Calculated properties

formula	space group	case	functional	remark	result	lab value
Ni6TiHf	Cmmm	-	GGA-PBEsol	-	formation energy per atom -0.44 eV atom⁻¹	-
InSc2BN4	Pm	-	WC	-	hole effective mass (harmonic mean over directions) 0.789 m_0	-
GaSc2P	Cmcm	-	BEEF-vdW	-	D(E) averaged from about 0.2 eV below to about 0.2 eV above E_F 0.529 states/eV per atom	-
CsPS3	Immm	-	HSE	-	average volume per atom 33.1 Å^3/atom	-
AuAg3Y4Te2	Imm2	-	MACE-MPA-0 (machine-learned potential)	-	average volume per atom 26.9 Å^3/atom	-
Ga3In2As2Sb3	R3m	biaxial ε_∥ = -1%, (10-10) plane	r2SCAN0	-	strain energy E_s 2.399 meV atom⁻¹; average in-plane normal stress (+ tensile, − compressive) -1.364 GPa	-
Al5P2AsSb2	R3m	lattice fixed to that of Ga5P2AsSb2	MACE-MPA-0 (machine-learned potential)	-	softest optical mode frequency at q = 0 (negative if unstable) 44.97 cm-1	-
tellurium dioxide	Fdd2	-	r²SCAN	-	calculated energy band gap 3.54 eV	TeO2 (P41212): optical gap = 3.5 eV
NbTaB2	Pmc21	-	HSE	-	calculated energy band gap 0.00 eV	-
NbCuNi6	Cmmm	at 8 GPa	HSE	-	softest optical mode frequency at q = 0 (negative if unstable) 66.51 cm-1	-
TiZnGa	P-6m2	-	GGA-PBEsol	-	elastic tensor component C13 66.25 GPa; elastic tensor component C33 206.8 GPa; elastic tensor component C44 96.13 GPa; free-carrier plasma energy averaged over all directions 3.266 eV; intraband plasma frequency ω_p (E ∥ ab) 2.050 eV; intraband plasma energy for polarisation parallel to the c axis 4.857 eV	-
Cu2AgAsO4	I-42m	-	MACE-MPA-0 (machine-learned potential)	doubtful: it relaxed to a cell whose proportions differ from the given one's by over 8%; without LO-TO splitting	ω_max(Γ) 642 cm-1	-
Ga4In3P6As	R3m	-	r2SCAN+D3(BJ)	-	average volume per atom 22.6 Å^3/atom	-
AgAlO2	P63/mmc	+1.5% uniaxial strain along [1-100]	HSE	-	calculated energy band gap 2.87 eV	AgAlO2 (Pna21): optical gap = 2.8 eV (give or take 0.1, at an unstated temperature, by diffuse reflectance, on a powder)
Al2GaInLa	Cmcm	-	GGA-PBEsol	-	D_calc 5.757 g/cm³; nearest-neighbor distance averaged over all atoms 2.752 Å; lattice parameter a 6.251 Å; b 11.29 Å; lattice parameter c 6.172 Å; mean bond length at the Ga site for 5-fold coordination 2.603 Å	-
ZnCu2SiO4	C2/m	-	r²SCAN	-	lattice parameter a 11.36 Å; b 2.815 Å; lattice parameter c 5.222 Å; D_calc 5.713 g/cm³; nearest-neighbor distance averaged over all atoms 1.837 Å; angle between the a and c axes of the conventional cell 98.06 deg	-
Cd4RhSc	F-43m	-	GGA-PBEsol	-	Poisson's ratio (Voigt–Reuss–Hill average) 0.300; polycrystalline longitudinal sound velocity 4.336 km/s; polycrystalline shear wave velocity 2.317 km/s; Debye temperature from elastic constants 289.6 K	-
SnThNa2S4	P2/m	-	GGA-PBEsol	-	B_0 42 GPa	-
FeB-type manganese monoboride	-	-	GGA-PBEsol	-	average volume per atom 8.1 Å^3/atom	volume = 8.58 Å³/atom (diffraction)
BiSbTe2Br2	Pm	-	HSE06+D3(BJ)	-	average volume per atom 32.8 Å^3/atom	-
germanium diselenide	R-3m	lattice fixed to that of PtSe2	rVV10	-	D(E) averaged from about 0.2 eV below to about 0.2 eV above E_F 0.526 states/eV per atom; avg. Fermi velocity v_F 4.635 10⁵ m/s	-
WZn2Ga	P4/mmm	-	RPA@r2SCAN	-	formation energy per atom 0.16 eV atom⁻¹	-
Ga2InAsP2	I-4m2	-	r²SCAN	-	formation energy per atom -0.43 eV atom⁻¹	-
Hg5SSe3Te	Imm2	-	PET-OMat-S (machine-learned potential)	-	formation energy per atom -0.16 eV atom⁻¹	-
Pt2CaBP	I4mm	-	GGA-PBEsol	without LO-TO splitting	ω_max(Γ) 567 cm-1	-
K2NiF4-type rubidium tetrafluorozincate	-	-	HSE	-	average volume per atom 17.2 Å^3/atom	-
SnZrHfSe6	P312	biaxial ε_∥ = -0.5%, (0001) plane	B1WC	-	calculated lowest direct band-gap energy E_dir 1.030 eV	-
AlGa2InSb4	P3m1	-	MGGAC	-	conduction-band effective mass 0.16 m_0	-
Cs2MnF2Cl4	I4/mmm	-	r²SCAN	-	calculated energy band gap 1.34 eV	-
Cd4SnS4Te	R3m	-	PET-OMat-S (machine-learned potential)	-	Hill-averaged shear modulus G_H 22.65 GPa; Hill Young's modulus E_H 60.12 GPa; elastic tensor component C11 85.31 GPa; elastic tensor component C12 45.28 GPa; elastic tensor component C13 42.49 GPa; elastic tensor component C33 90.45 GPa	-
zirconium dioxide	P42/nmc	-	GGA-PBEsol	-	calculated lowest direct band-gap energy E_dir 4.116 eV	ZrO2 (tetragonal, P42/nmc): smallest direct gap = 5.87 eV (film, nanostructure, 5 nm layers in Al2O3 nanolaminate, Al2O3 absorption subtracted, optical transmission and reflection)
BiLi2SbO4	P2/m	-	r²SCAN	-	conduction-band effective mass 0.41 m_0	-